Calculated properties

- NbRu3Ge2 (P4/mmm): r²SCAN+SOC volume 14.3 Å³ per atom
- InGaAl2P2Sb2 (Cm): DFT (PBEsol) volume 25.6 Å³ per atom
- Pt4CoCuAl6 (I4/mmm): DFT (PBEsol) volume 13.6 Å³ per atom
- TaSe3 (P2_1/m): r²SCAN+D3(BJ) volume 21.8 Å³ per atom
- RbKC2 (Pnma): r²SCAN+D3(BJ)-ATM volume 24.8 Å³ per atom
- NbMo3 (Immm): DFT (PBEsol) volume 15.8 Å³ per atom
- AuCuSn (P4/nmm): PET-OMat-S (machine-learned potential) volume 18.8 Å³ per atom
- beta-Co: PET-OMat-S (machine-learned potential) volume 10.9 Å³ per atom [measured: volume = 11.13 Å³/atom (291 K, diffraction)]
- ScAgGa (P6_3/mmc): r²SCAN+rVV10 volume 18.2 Å³ per atom
- NbPtGe (Pnma): DFT-LDA volume 15.6 Å³ per atom
- Y5Ga2Ge2 (Cm): HSE06 hybrid DFT volume 24.3 Å³ per atom
- Mg2Cd6TeSSe6 (P1): r2SCAN meta-GGA volume 28.5 Å³ per atom
- Co4Ni4Cu5Ru (Pm): SevenNet-0 (machine-learned potential) volume 11.5 Å³ per atom
- Cd8Zr3TiO16 (P2): DFT (PBEsol) volume 13.9 Å³ per atom
- Ta2NbMo13 (P4/mmm): MACE-MPA-0 (machine-learned potential) volume 16.1 Å³ per atom
- Ti2GeO6 (C2/c): MACE-MPA-0 (machine-learned potential) volume 20.1 Å³ per atom
- Sn8Ge4PbSi3 (Pm): r2SCAN meta-GGA volume 29.2 Å³ per atom
- YScCu (I4mm): r²SCAN+D3(BJ)-ATM volume 22.2 Å³ per atom
- Ta4Mo (R-3m): PET-MAD-S 1.6 (machine-learned potential) volume 17.6 Å³ per atom
- BaPd2P4 (I4/mmm): PET-OMat-S (machine-learned potential) volume 20.2 Å³ per atom
- Sn5CdTeSe5 (Cm): r2SCAN meta-GGA volume 28.2 Å³ per atom
- Cs2MoOBr5 (I4mm): PET-OMat-S+D3(BJ) (machine-learned potential) volume 34.2 Å³ per atom
- Ti4InAg5Al6 (Fmmm): DFT (PBEsol) volume 16.3 Å³ per atom
- FePt4Pd4 (I4/mmm): EAM (force field) volume 14.3 Å³ per atom